Calculated properties

compound & symmetry & case & experiment & functional & volume [Å³/atom] \\
\hline
GeSb$_{2}$Se$_{4}$ & R$\bar{3}$m & - & - & r²SCAN+rVV10 & 25.7 \\
CsO$_{4}$RbSc$_{2}$ & P$\bar{6}$m2 & - & - & PBEsol & 15.0 \\
HfNb$_{4}$Ta$_{4}$V & P$\bar{1}$ & - & - & HSE06 & 18.0 \\
ReAl5 & Amm2 & - & - & PET-OMat-S (machine-learned potential) & 15.1 \\
Cu$_{3}$MnNi$_{4}$ & Fmm2 & - & - & r2SCAN & 11.2 \\
AlCo$_{4}$Ga$_{5}$Ir$_{2}$ & I4/mmm & - & - & PBEsol & 12.2 \\
magnesium metagermanate (MgGeO$_{3}$) & C2/m & - & MgGeO3 (C2/c): volume = 10.88 Å³/atom (293 K, diffraction) & PET-MAD-S 1.6 (machine-learned potential) & 10.8 \\
BrCs$_{2}$I$_{3}$Pb & Immm & - & - & PET-MAD-S 1.6 (machine-learned potential) & 51.7 \\
H-phase AlCTi$_{2}$ & - & - & - & HISS & 13.5 \\
Cu2InBS4 & I-4 & - & - & LDA & 16.5 \\
GeSiZr$_{4}$ & I422 & - & - & MACE-MPA-0 (machine-learned potential) & 19.8 \\
MoSTe & R3m & - & - & rev-vdW-DF2 & 21.2 \\
Ca2AgGa & Fm-3m & - & - & r2SCAN & 24.7 \\
barium aluminum tantalate (Ba$_{2}$AlTaO$_{6}$) & Fm$\bar{3}$m & at 2 gigapascals & - & PBEsol & 12.4 \\
hcp copper & - & - & Cu (Fm-3m): volume = 11.81 Å³/atom (diffraction) & r2SCAN & 11.5 \\
MgZn2SeTe2 & P3m1 & - & - & PBEsol+U & 27.4 \\
Si$_{4}$TiZr & C2/m & - & - & HSE06 & 15.1 \\
ScPt5Si & P4/mmm & - & - & r2SCAN & 15.6 \\
InMgPt$_{2}$ & I4/mmm & biaxially strained by -1.5% in the (001) plane & - & PBEsol & 16.0 \\
Cd$_{6}$S$_{3}$Se$_{2}$Te & P1 & - & - & PET-MAD-S 1.6 (machine-learned potential) & 28.0 \\
Cd$_{2}$Cs$_{2}$SSe$_{2}$ & C2/m & biaxially strained by +2% in the (100) plane & - & optB88-vdW & 34.4 \\
CdKNaSe$_{2}$ & I$\bar{4}$m2 & - & - & r²SCAN+D3(BJ) & 27.4 \\
AgNi$_{2}$Ta & P4/mmm & - & - & HSE06 & 14.4 \\
CGe$_{2}$NZr$_{4}$ & P$\bar{3}$m1 & - & - & optB88-vdW & 16.4 \\
Pt2Al & Cmc21 & - & - & PBEsol & 15.0 \\
TiSi & P4/mmm & - & - & PET-OMAD-S (machine-learned potential) & 14.8 \\
AuHf & Pmma & - & - & r²SCAN+SOC & 19.1 \\
BeSe$_{2}$Zn & P3m1 & -4.5% [0001] uniaxial strain & - & OFR2 & 19.2 \\
CoLaSi$_{3}$ & Fmm2 & - & - & HSE06 & 16.5 \\
AuCuPdSn & P$\bar{1}$ & - & - & SG4 & 15.9 \\
CdHgSe$_{4}$Zn$_{2}$ & I$\bar{4}$ & - & - & HSE06 & 26.0 \\
K2TlAsI6 & R3 & - & - & LDA & 39.9 \\